Calculated properties

When a sheet of NbWS4 is calculated with GFN1-xTB (tight binding), the D(E) averaged from about 0.4 eV below to about 0.4 eV above EF is 0.572 states/eV per atom.

Experiment gives RuO2 (P42/mnm) a formation enthalpy of -72.8 kcal/mol (298 K). When rutile-type RuO₂ is calculated with GGA-PBEsol (remark: doubtful: it includes the strain energy of another functional's geometry), the ΔEf is -1.1 eV per atom.

We ran r²SCAN on AuCu3-type ScIn₃ and found that its theoretical band-gap energy is 0.0 eV.

We ran PET-OMat-S (machine-learned potential) on the γ''-Ni₃Nb(1 0 0) surface (space group I4/mmm) (film 5.5 angstroms in thickness) and found that its E_surf is 2.5 J m⁻².

When the NbWSi₄(1 0 0) surface (space group C2/m) (film 4.0 angstroms in thickness) is calculated with rSCAN, the work function is 4.5 eV.

When the (010) surface of Ti2PtNiSi2 (space group Pmc21) (21.7 Å film) is calculated with GGA-PBE, the work function is 4.1 eV.

When Sb incorporated on the Bi sublattice in BiSeI (space group Pnma) (1 out of 8) is calculated with GGA-PBE, the substitution energy E_sub is 0.3 eV.

When CaZrO3 (space group I4/mcm) is calculated with r²SCAN, the conduction-band effective mass is 0.84 m0.

We ran GGA-PBE on the MgIn₃(1 1 1) surface (space group Pm3̄m) (film 8.0 angstroms in thickness) and found that its nearest-neighbor distance averaged over all atoms is 3.228 Å, its slab thickness between the outermost nuclei is 5.485 Å and its shortest nearest-neighbor distance is 3.176 Å.

When a neutral S vacancy (2-fold site) in NaS2 (space group I-42d) (24-atom cell) is calculated with GGA-PBE, the mean radial shift ⟨Δr⟩ of the defect's first neighbours (negative if inward) is -0.932 Å and the largest atomic shift in the host crystal is 1.531 Å.

When a 2D slab of TaSeTe (space group R3m) (thickness of 4 layers) is calculated with optB88-vdW, the D(E) averaged from about 0.2 eV below to about 0.2 eV above EF is 0.871 states/eV per atom.

We ran LDA on Sn incorporated on the Tl sublattice in B2 MgTl (Sn doping level: 6.25%) and found that its D(E) averaged from about 0.4 eV below to about 0.4 eV above EF is 0.377 states/eV per atom.

When CuPt-ordered Ga2PAs (space group R3m) is calculated with GGA-PBE, the V/N is 22 Å³/atom.

When the VSb₂(1 0 1) surface (space group I4/mcm) (film 6.3 angstroms in thickness) is calculated with r²SCAN (remark: doubtful), the D(E) averaged from about 0.2 eV below to about 0.2 eV above EF is 0.509 states/eV per atom, the spin polarisation near the Fermi level is 15.40 % and the highest spin magnetic moment among all atomic sites is 1.773 Bohr magnetons.

Experimentally, TiNiGe (Pnma) has a = 6.244, b = 3.747, c = 7.147 Å (powder, experimental cell quoted from ICSD 53862, on the paper's own axes) and a density of 7.11 g/cm³ (NiTiSi type, 293 K, X-ray density, X-ray diffraction). We ran GGA-PBEsol on TiNiGe (space group Pnma) and found that its unit-cell parameter a is 6.179 Å, its b is 3.711 Å, its c-axis lattice parameter is 7.075 Å, its mass per unit volume is 7.336 g cm⁻³, its nearest-neighbor distance averaged over all atoms is 2.425 Å and its shortest nearest-neighbor distance is 2.343 Å.

When a neutral vacant B site in AlB2-type HfB₂ (calculated in a cell of 24 atoms) is calculated with r²SCAN, the mean radial shift ⟨Δr⟩ of the defect's first neighbours (negative if inward) is 0.039 Å and the largest atomic shift in the host crystal is 0.039 Å.

When Zn3S2Se (space group P3m1) is calculated with HSE06@PBE, the theoretical widest gap in the density of states around EF is 2.699 eV and the theoretical ε(lowest unoccupied) − ε(highest occupied) is 2.699 eV.

We ran PET-OMat-S (machine-learned potential) on FeTeS (space group Pmn21) and found that its ΔEf is -0.3 eV per atom.

In the lab, Zr (P63/mmc) shows a work function of 4.13 eV (compact iodide-process wire after prolonged annealing, thermionic emission). We ran r²SCAN on the omega-phase Zr(0001) surface (film 11.5 angstroms in thickness) and found that its work function is 3.3 eV.

When ZrS₂ (space group P3̄m1) is calculated with LDA, the V/N is 21 Å³/atom.

We ran LDA on the L12 LaPd₃(1 1 1) surface (film 12.2 angstroms in thickness) (remark: doubtful: it includes the strain energy of another functional's geometry) and found that its E_surf is 1.4 J m⁻².

We ran GGA-PBEsol on ordered Na₀.₇₅Li₀.₂₅H (space group Pm3̄m) and found that its mass per unit volume is 1.339 g cm⁻³, its nearest-neighbor distance averaged over all atoms is 2.314 Å, its unit-cell parameter a is 4.628 Å, its Na–neighbour distance averaged over the 6 closest atoms is 2.314 Å and its Li–neighbour distance averaged over the 6 closest atoms is 2.314 Å.

We ran PET-OMat-S (machine-learned potential) on NiPt₃Ge₂Si₂ (space group Pm) and found that its K0 is 148 GPa.

When a neutral vacant Si site (site 1 of 2) in HfZrSi₂O₈ (space group I4̄m2) (supercell size: 36 atoms, reference: pure elements) is calculated with SevenNet-0 (machine-learned potential), the ΔEf is 14.1 eV.

We ran GGA-PBEsol on a thin (001)-oriented layer of CuAsS (about 11 Å thick, with lithium in place of the outermost arsenic) and found that its work function is 4.5 eV.

Experimentally, ZrO2 (P21/c) has a smallest direct gap of 5.3 eV (monoclinic, electron energy loss spectroscopy). We ran HSE06@PBE on monoclinic ZrO₂ and found that its theoretical Eg (direct) is 5.618 eV.

When the Ga₃NAs₂(112̄0) surface (space group P3m1) (film 3.7 angstroms in thickness) is calculated with GGA-PBEsol, the theoretical band-gap energy is 2.1 eV.

When the (11-20) surface of CdHgSSe (space group R3m) (6.5 Å film) is calculated with GGA-PBE, the ionization energy is 5.6 eV.

When PtPd₂NiSiGe₃ (space group Pm) is calculated with GGA-PBEsol, the ΔEf is -0.5 eV per atom.

We ran GGA-PBE on the Al₂Ni(112̄0) surface (space group P3̄m1) (film 8.3 angstroms in thickness) and found that its work function is 4.2 eV.

In experiments on bulk Se0.5Te0.5 (alloy, P3121), the optical gap is 0.75 eV (approximate, nominal composition, optical absorption). We ran PW91 on the TeSe(1 1 0) surface (space group P4/mmm) (film 8.6 angstroms in thickness) and found that its theoretical band-gap energy is 0.0 eV.

When the NbMo₂(1 0 0) surface (space group Fmmm) (film 4.8 angstroms in thickness) is calculated with GGA-PBEsol, the E_surf is 3.4 J m⁻².